Simulation summary

Q: What does DFT-HSE06 give for orthorhombic Lu2Ba2O5 [Ima2, orthorhombic]?
A: The calculated band gap Eg is 3.79 eV.

Task: estimate the DFT-r2SCAN result for rhombohedral Ba2PBr [R-3m, rhombohedral].
Answer: rigidity modulus 17 GPa and Young modulus 42 GPa

Task: estimate the DFT-HSE06 result for cubic BaSnO3 [Pm-3m].
Answer: electron complexity factor (HSE06) 1, me* (HSE06, lightest direction) 0.21 m_e, HSE06 electron effective mass along the heaviest direction 0.21 m_e, assured HSE06 conduction-band complexity factor 1, assured DOS mass md* for electrons from HSE06 0.20 m_e and minimum vertical separation between the two lowest conduction bands near the CBM (HSE06, up to 5 eV) 4.01 eV

Task: estimate the r2SCAN+rVV10 result for orthorhombic Ga2MgSiN4 [Pmn21, orthorhombic].
Answer: rigidity modulus 112 GPa and Young modulus 282 GPa

Task: estimate the the study of adsorption in HSE06+D4 (starting from r2SCAN's structures) result for a (100)-oriented tetragonal ordered CuGa0.5Al0.5Te2 surface [I-4, tetragonal].
Answer: energy of adsorption of CO from the D4-corrected HSE06 hybrid functional -1.06 eV

Task: estimate the DFT-r2SCAN result for a (001)-oriented orthorhombic PtNd surface [Pnma, orthorhombic].
Answer: work function Φ 2.92 eV

Task: estimate the DFT-r2SCAN result for BaZnO2 [P3121].
Answer: total magnetic moment per atom 0.00 μB/atom

Task: estimate the DFT-r2SCAN result for cubic IrFe3 [Fm-3m, cubic].
Answer: rigidity modulus 94 GPa and Young modulus 247 GPa

Q: What does DFT-r2SCAN give for O3-ScNaO2?
A: The density is 3.56 g/cm^3, the energy relative to competing phases is -195 meV per atom and the cohesive energy is 5.81 eV per atom.

Task: estimate the DFT-r2SCAN result for Y8Al7VO24 [P-1].
Answer: heat of formation -3.59 eV per atom

Task: estimate the DFT-HSE06 result for tetragonal Li2GeF6 [P42/mnm, tetragonal].
Answer: mean atomic volume 10.4 Å^3/atom
Experiment gives Li2GeF6 (P321) a volume of 10.48 Å³/atom (diffraction).

Q: What does DFT-r2SCAN give for VPt [P4/mmm]?
A: The bulk modulus B0 is 223 GPa.